PET-MAD-S 1.6 (machine-learned potential) gives Cu2ZnSnSe4 (I-42m) an E_form of -0.48 eV per atom. Experimentally, Cu2ZnSnSe4 (I-4) has a formation enthalpy of -391.91 kJ/mol (298 K, calorimetry from elements).
r2SCAN gives ordered InP0.875As0.125 (R3) ([0001] axis strained uniaxially by -1.2%) a lattice parameter a of 10.30 Å, a c of 12.40 Å, a density ρ of 5.293 g cm⁻³, an avg. NN distance rNN of 2.535 Å, a shortest As–neighbor distance in the first coordination shell of 2.594 Å and a d_max from As to its first coordination shell of 2.679 Å.
MACE-MPA-0+D3(BJ) (machine-learned potential) gives LaCuOSe (P4/nmm) a mean atomic volume of 17.6 A^3/atom. Experiment gives it a volume of 18.19 Å³/atom (diffraction).
LDA predicts that lonsdaleite Si (+1% biaxial strain in (10-10), no Poisson relaxation) has an E_strained − E_unstrained of 2.924 meV atom⁻¹ and a mean in-plane stress (negative in compression) of 2.353 GPa.
PBEsol predicts that LaAgTi2O6 (P4/mmm) (+3.6% biaxial strain in the (001) plane, other dimensions held) has an E_strained − E_unstrained of 36.68 meV atom⁻¹ and a mean in-plane stress (negative in compression) of 13.27 GPa.
rev-vdW-DF2 predicts that SrO (P4/nmm) has a lowest q = 0 optical phonon frequency ν_opt (minus sign if imaginary) of 130.5 cm^-1.
PET-MAD-S 1.6 (machine-learned potential) predicts that Ge9Sn (R3m) has a lowest q = 0 optical phonon frequency ν_opt (minus sign if imaginary) of 36.90 cm^-1.
SevenNet-0 (machine-learned potential) gives rhombohedral Sb (R-3m) (-1% isotropic strain within the (0001) plane) a lowest q = 0 optical phonon frequency ν_opt (minus sign if imaginary) of 100.9 cm^-1.